formula, space group, system, method, remark, result, experimental value
Ga4AsBi3, No. 160, -, PBEsol, -, lowest optical-branch frequency at the BZ center (negative for an imaginary mode) 26.09 cm^-1, -
AuNbTi, No. 129, -, SevenNet-l3i5 (machine-learned potential), -, elastic tensor component C44 29.39 GPa; VRH Poisson's ratio 0.429; longitudinal acoustic velocity (polycrystalline average) 3.898 km/s; isotropic aggregate VS 1.376 km/s; Debye temperature from elastic wave velocities 179.0 K, -
RbH2I, No. 59, -, PBEsol, -, E_f -0.80 eV/atom, -
vanadium monophosphide, No. 109, -, HSE06, -, mean atomic volume 12.8 Å³ per atom, VP (P63/mmc): volume = 13.62 Å³/atom (diffraction)
Ca4BiTeSBr, I-4m2, -, MACE-MPA-0 (machine-learned potential), -, GH 22.55 GPa; Young's modulus E in the Hill approximation 56.00 GPa; frequency of the highest optical mode at Γ in the computed cell 199.8 cm^-1; enthalpy of mixing ΔH_mix from the I4/mmm end members Ca4BiTe2Br and Ca4BiS2Br 3.085 meV per atom; VRH Poisson's ratio 0.241; longitudinal acoustic velocity (polycrystalline average) 3.985 km/s, -
Ga4InAs4Sb, No. 44, -, PBEsol, -, mean atomic volume 24.9 Å³ per atom, -
Ca3SSe2, P-3m1, at 0.5 GPa, PBEsol, without LO-TO splitting, maximum zone-center phonon frequency (no LO-TO splitting) 288 cm^-1, -
Rh2SrAs2, No. 154, -, r²SCAN+rVV10, -, N(E) within ~0.4 eV of EF 0.277 states/eV per atom, -